Calculated properties

Within HSE06, the tantalum phosphide TaP (space group I41md) (biaxially strained by -1.5% in the (100) plane) is found to have a calculated band gap of 0.00 eV. In the lab, unstrained TaP (I41md) shows a band gap of 0 eV (metallic, no gap).
USn (space group P4/mmm) was studied in optB86b-vdW, where its density of states within about 0.2 eV of the Fermi level equals 2.415 states/eV per atom, its mean Fermi velocity equals 1.774 10⁵ m/s, its spin polarisation near the Fermi level equals 58.58 % and its largest spin moment on one atom equals 2.315 μB.
Within r²SCAN, the Rh-Pt-Ag compound RhPt6Ag3 (space group P3m1) is found to have a volume of 15.7 Å³/atom.
Within optB86b-vdW, C (space group C2/m) is found to have a calculated band gap of 3.61 eV. In experiments on C (diamond, Fd-3m), the band gap is 5.4 eV (300 K).